Calculated properties

We ran DFT-r2SCAN on HgZnS2 (Cm) and found that its average volume per atom is 22.5 Å³/atom.
We ran r2SCAN+rVV10 on a statistically disordered mixed crystal of GaSb1−xPx (x = 0.378) (F-43m) and found that its average volume per atom is 25.0 Å³/atom.
When orthorhombic germanium difluoride (Pnma) is calculated with r2SCAN+rVV10, the average volume per atom is 15.4 Å³/atom. When GeF2 (P212121) is measured, the volume is 16.73 Å³/atom (diffraction).
When a random alloy of Sn0.857Mo0.143S2 (P-3m1) is calculated with r2SCAN+rVV10, the average volume per atom is 22.7 Å³/atom.